Calculated properties

1. Ge1 Hf1 Si1 V1 [Pmm2, no. 25]: PBE density of states within about 0.2 eV of the Fermi level 0.685 states/eV per atom
2. Al1 Co1 Ni1 Ti1 [P4mm, no. 99]: BLYP (remark: doubtful: it includes the strain energy of another functional's geometry) formation energy -0.52 eV/atom
3. cuprite (cuprous oxide): RPBE volume 14.0 Å³/atom; vs expt.: volume = 12.96 Å³/atom (diffraction)
4. zircon (ZrSiO₄), ε_biax = +1.5% in the (100) plane: HSE06@PBE theoretical band gap 6.62 eV; vs expt.: unstrained ZrSiO4 (body-centred tetragonal, I41/amd): band gap = 6.5 eV (approximate)
5. Ba1 Bi2 Pd2 [P4/mmm, no. 123]: PBEsol volume 26.6 Å³/atom
6. Ag1 O1 Rb1 [I4/mmm, no. 139]: WC mean electron effective mass 0.52 m_e
7. Mg14SnSb [Amm2]: PET-MAD-S 1.6 (machine-learned potential) (remark: doubtful: it relaxed to a cell whose proportions differ from the given one's by over 8%) volume 22.9 Å³/atom
8. Cd1 Fe2 O6 Sr3 [C2/m, no. 12]: PBEsol density of states within about 0.4 eV of the Fermi level 0.332 states/eV per atom, spin polarisation near the Fermi level -53.92 %, largest spin moment on one atom 2.785 μB
9. Al1 As3 In2 [I4̄m2, no. 119]: PBE elastic constant C44 37.60 GPa, Poisson's ratio (Hill average) 0.271, Vickers hardness (empirical estimate) 4.420 GPa, longitudinal speed of sound in a polycrystal 4.379 km/s, transverse speed of sound in a polycrystal 2.453 km/s, elastic Debye temperature 269.7 K
10. Ni1 Pd1 [R3̄m, no. 166]: PBE net magnetic moment 0.53 μB/atom
11. Hf1 Mo1 O5 [Pm, no. 6]: PBE theoretical smallest direct gap 0.974 eV
12. YSc6InN8 [C2/m]: PBE shortest distance from Sc to its first shell of neighbours 2.210 Å, longest distance from Sc to its first shell of neighbours 2.337 Å
13. Al1 In5 P1 Sb5 [Cm, no. 8], [100] axis strained uniaxially by -1%: MACE-MPA-0 (machine-learned potential) volume 33.2 Å³/atom
14. L10 AuCu: CHGNet 0.3.0 (machine-learned potential) shear modulus (Hill average) 16.13 GPa, Young's modulus (Hill average) 46.55 GPa, elastic constant C11 164.4 GPa, elastic constant C12 121.6 GPa, elastic constant C13 130.0 GPa, elastic constant C33 137.1 GPa; vs expt.: AuCu (fcc, Fm-3m): Young's modulus = 102.97 GPa (polycrystal)
15. Ga1 O2 Pb1 [P6₃/mmc, no. 194]: TPSS theoretical band gap 0.00 eV
16. sinoite (disilicon dinitride oxide), [010] axis strained uniaxially by +2%: PBE static dielectric constant 6.3; vs expt.: Si2N2O (Cmc21): static permittivity = 6.1 (ceramic, sintered with lithium oxide additive)
17. Ga2 Hf3 W3 [R32, no. 155], ε_biax = +0.5% in the (0001) plane: PET-OMat-S (machine-learned potential) volume 17.8 Å³/atom
18. ZrH4 [C2/c]: LDA formation energy 0.65 eV/atom
19. ordered Mg₀.₇₅Zn₀.₂₅O [P4/mmm, no. 123]: r²SCAN volume 9.4 Å³/atom
20. C1 Ge3 Ru4 [R3, no. 146], uniaxial ε_[0001] = +1.5%, ε⊥ = 0: PET-OMat-S (machine-learned potential) (remark: without LO-TO splitting) highest zone-center phonon frequency 534 cm-1
21. Ni4 Zn1 Zr1 [F4̄3m, no. 216], ε_biax = +0.8% in the (110) plane: vdW-DF-cx density of states within about 0.2 eV of the Fermi level 0.627 states/eV per atom, energy relative to the unstrained cell 1.789 meV/atom, mean in-plane stress, positive in tension 2.719 GPa
22. Eu1 Mg1 [Pm3̄m, no. 221]: PBE lattice constant a 3.999 Å, density 4.576 g/cm³, mean distance to the nearest neighbour 3.463 Å, shortest distance from Mg to its first shell of neighbours 3.463 Å, longest distance from Mg to its first shell of neighbours 3.463 Å
23. As3 Cd2 K5 [I4/mmm, no. 139]: PET-OMat-S (machine-learned potential) lowest optical phonon at the zone centre (negative if imaginary) 38.01 cm⁻¹
24. Mo1 Nb1 S3 Se1 [P3m1, no. 156], uniaxial ε_[11̄00] = +1%, ε⊥ = 0: PBE+D3(BJ) mean distance to the nearest neighbour 2.455 Å, shortest distance from Se to its first shell of neighbours 2.535 Å, longest distance from Se to its first shell of neighbours 2.542 Å
25. TiCrMoN3 [P3m1], at 6 GPa: PBEsol lattice constant a 2.931 Å, lattice constant c 7.273 Å, density 7.299 g/cm³, mean distance to the nearest neighbour 2.055 Å
26. Al1 Li4 O6 Ta1 [Amm2, no. 38], ε_biax = -3% in the (100) plane: PBEsol theoretical smallest direct gap 3.456 eV
27. lanthanum yttrium oxide (LaYO₃) [P3̄m1, no. 164]: r²SCAN static dielectric constant 24.0; vs expt.: LaYO3 (Pnma): static permittivity = 29 (film, La2O3 and Y2O3 combined 1:1)
28. cubic thallium bromide [Pm3̄m, no. 221]: PBEsol formation energy -0.99 eV/atom; vs expt.: formation enthalpy = -41.4 kcal/mol (single crystal, 298 K)
29. MnZnO2 [Pmc21], -1% biaxial strain in the (001) plane: PET-OMat-S (machine-learned potential) volume 13.2 Å³/atom
30. C1 Hf1 N1 V1 [R3m, no. 160], [11̄00] axis strained uniaxially by -1%: PET-OMat-S (machine-learned potential) volume 10.5 Å³/atom
31. wurtz-stannite Li₂CdSnS₄, ε_biax = +1.2% in the (001) plane: PBE0@PBE theoretical smallest direct gap 3.645 eV; vs expt.: unstrained Li2CdSnS4 (Pmn21): optical gap = 3.26 eV (diffuse-reflectance spectroscopy)
32. PdAuSn8 [C222]: PET-MAD-S 1.6 (machine-learned potential) volume 24.9 Å³/atom